Calculations on simple cubic As with DFT (LDA) yield a cell volume per atom of 19.2 A^3/atom. Experiment gives As (R-3m) a volume of 21.52 Å³/atom (299 K, diffraction).
Calculations on W2GaCuO8 in P2 (-1% axial strain in the [100] direction) with PET-OMat-S (machine-learned potential) yield a cell volume per atom of 11.2 A^3/atom.
Calculations on ZnCoTe2 in P-3m1 with RPBE yield a cell volume per atom of 21.2 A^3/atom.
Calculations on LaCl in R-3m with DFT (LDA) yield a cell volume per atom of 30.2 A^3/atom.
With PBE+U, we obtain for MnCrIn2O6 in P21/c a cell volume per atom of 11.4 A^3/atom.
With SevenNet-0 (machine-learned potential), we obtain for gaspéite (NiCO3) (under biaxial strain of +0.5% in the (0001) plane) a cell volume per atom of 9.3 A^3/atom. Measurements on unstrained NiCO3 (R-3c) find a volume of 8.98 Å³/atom (diffraction).
Calculations on α-AlNaO2 (+1% axial strain in the [1-100] direction) with DFT (PBEsol) yield a cell volume per atom of 9.5 A^3/atom.
With DFT (r2SCAN), we obtain for NiPt2HfSi4 in Pm a cell volume per atom of 15.4 A^3/atom.
With MACE-MPA-0 (machine-learned potential), we obtain for FeNi in P2/m a cell volume per atom of 11.4 A^3/atom. Measurements on FeNi (P4/mmm) find a volume of 11.49 Å³/atom (diffraction).
Calculations on Sn3CuAu2 in Cmc21 (under biaxial strain of +2% in the (001) plane) with DFT (PBE) yield a cell volume per atom of 23.0 A^3/atom.
Calculations on pyrochlore In2Ge2O7 (under biaxial strain of -1% in the (001) plane) with DFT (r2SCAN) yield a cell volume per atom of 10.4 A^3/atom. In the lab, unstrained In2Ge2O7 (C2/m) shows a volume of 12.54 Å³/atom (diffraction).
Calculations on Ti2LaKO6 in I-42m with MACE-MPA-0 (machine-learned potential) yield a cell volume per atom of 12.1 A^3/atom.
With DFT (PBEsol), we obtain for MoNbO5 in Amm2 (under biaxial strain of +1% in the (010) plane) a cell volume per atom of 13.6 A^3/atom.
Calculations on Ni3Co3Fe2 in Fmmm (-3% axial strain in the [010] direction) with EAM (force field) yield a cell volume per atom of 11.1 A^3/atom.
With DFT (PBEsol), we obtain for MgCu2O3 in Pmmn a cell volume per atom of 9.9 A^3/atom. When it is measured, the volume is 9.94 Å³/atom (diffraction).
Calculations on WC-type NbN in P-6m2 (-0.8% biaxial strain in the (0001) plane) with DFT (PBE) yield a cell volume per atom of 10.8 A^3/atom. In the lab, unstrained NbN (P-6m2) shows a volume of 10.44 Å³/atom (diffraction).
With DFT (PBE), we obtain for Bi3P in Cm a cell volume per atom of 31.6 A^3/atom.
With optB88-vdW, we obtain for KSb2 in Fd-3m a cell volume per atom of 33.8 A^3/atom.
Calculations on Sr2TaSnO6 in P4/mmm (at 5 GPa) with DFT (PBEsol) yield a cell volume per atom of 13.2 A^3/atom.
Calculations on TiAl3-type Pd3V with DFT (PBEsol) (remark: not the ground state) yield a cell volume per atom of 14.0 A^3/atom. Measurements on Pd3V (I4/mmm) find a volume of 14.34 Å³/atom (diffraction).
Calculations on SrB6 in Pm-3m with DFT (PBEsol) yield a cell volume per atom of 10.4 A^3/atom.
Calculations on Ga2AlAs3 in I-4m2 with GFN1-xTB (tight binding) yield a cell volume per atom of 23.2 A^3/atom.
With DFT (LDA), we obtain for Zr2PbBaO6 in P4/mmm (-1.5% axial strain in the [110] direction) a cell volume per atom of 14.1 A^3/atom.
Calculations on ε-Ti2N in P42/mnm (under biaxial strain of -0.8% in the (001) plane) with DFT (LDA) yield a cell volume per atom of 11.7 A^3/atom. When unstrained Ti2N (P42/mnm) is measured, the volume is 12.37 Å³/atom (diffraction).
With DFT (LDA), we obtain for ordered Sn0.5Si0.5C in P-4m2 a cell volume per atom of 12.6 A^3/atom.
Calculations on Pt3Co2Fe2 in I4mm with PET-OMat-S (machine-learned potential) yield a cell volume per atom of 13.3 A^3/atom.
With DFT (PBEsol), we obtain for Al4Ba in I4/mmm (under biaxial strain of -4.5% in the (100) plane) a cell volume per atom of 21.8 A^3/atom.
Calculations on AlFeBi2O6 in R3 (under biaxial strain of +1.6% in the (11-20) plane) with DFT (PBE) yield a cell volume per atom of 12.6 A^3/atom.
With DFT (r2SCAN), we obtain for W2Ta3C5 in R-3m (under biaxial strain of -1.5% in the (0001) plane) a cell volume per atom of 10.7 A^3/atom.
Calculations on SrN2 in I4/mmm with PBEsol+D3(BJ) yield a cell volume per atom of 14.4 A^3/atom.
With DFT (PBEsol), we obtain for SnGe2Te3 in I4/mmm (at 3 GPa) a cell volume per atom of 26.1 A^3/atom.
Calculations on ZrHf2GeO8 in R3m with r²SCAN+D3(BJ) yield a cell volume per atom of 10.3 A^3/atom.